Computed values

AlB2-type TaB2 (space group P6/mmm), under 6 GPa pressure; DFT-PBEsol; θD from elastic constants 677.9 K; vs measured: TaB2 (P6/mmm) at ambient pressure: Debye temperature 452 K (calorimetric, low temperature, acoustic modes only convention, low-temperature heat capacity)
YGaPb (space group F-43m); DFT (LDA); cell volume per atom 25 Å³/atom
NbIr3 (space group Pm-3m); DFT-r2SCAN; heat of formation -0.7 eV atom⁻¹
InAlSb2 (space group P-4m2), cell parameters taken from GaAlSb2; DFT-r2SCAN; directional harmonic mean hole mass ⟨1/mh*⟩⁻¹ 0.166 m₀
MgGa2GeN4 (space group I-4); DFT-PBEsol; B0 174 GPa
B2 IrAl (space group Pm-3m), (001) in-plane biaxial strain of -0.5%; DFT-PBEsol; strain energy per atom 0.768 meV per atom; mean biaxial stress (tension positive) -1.712 GPa
rock-salt RbI; r2SCAN+D4; cell volume per atom 50 Å³/atom; vs measured: volume 49.47 Å³/atom (diffraction)
NiAgIr2 (space group P4/mmm); DFT-PBEsol; lowest zone-centre optic mode frequency (negative when imaginary) 110.7 1/cm; phonon-limited basal-plane resistivity at 300 K 13.17 μΩ-cm; c-axis electron-phonon resistivity at 300 K 16.27 μΩ-cm; electron-phonon mass enhancement parameter λ 0.531; electron mean free path (EMFP) at 300 K 4.210 nm
AuCuAl2 (space group P2/m); PET-OMAD-S (machine-learned potential); Hill-averaged shear modulus GH 49.67 GPa; VRH-averaged elastic modulus E 131.0 GPa; Voigt-Reuss-Hill Poisson ratio ν_VRH 0.319; longitudinal wave speed cL in a polycrystal 4.595 km s⁻¹; transverse elastic wave velocity in the polycrystal 2.371 km s⁻¹; θD from elastic constants 322.1 K
NaAsCO (space group R3m); PBE0; calculated minimum direct energy gap 4.582 eV
ZrVC (space group R3m); SevenNet-l3i5 (machine-learned potential); cell volume per atom 14 Å³/atom
CuWAl6 (space group P4/mmm); SevenNet-l3i5 (machine-learned potential); elastic stiffness coefficient c44 22.17 GPa; Voigt-Reuss-Hill Poisson ratio ν_VRH 0.397; longitudinal wave speed cL in a polycrystal 5.220 km s⁻¹; transverse elastic wave velocity in the polycrystal 2.160 km s⁻¹; θD from elastic constants 296.8 K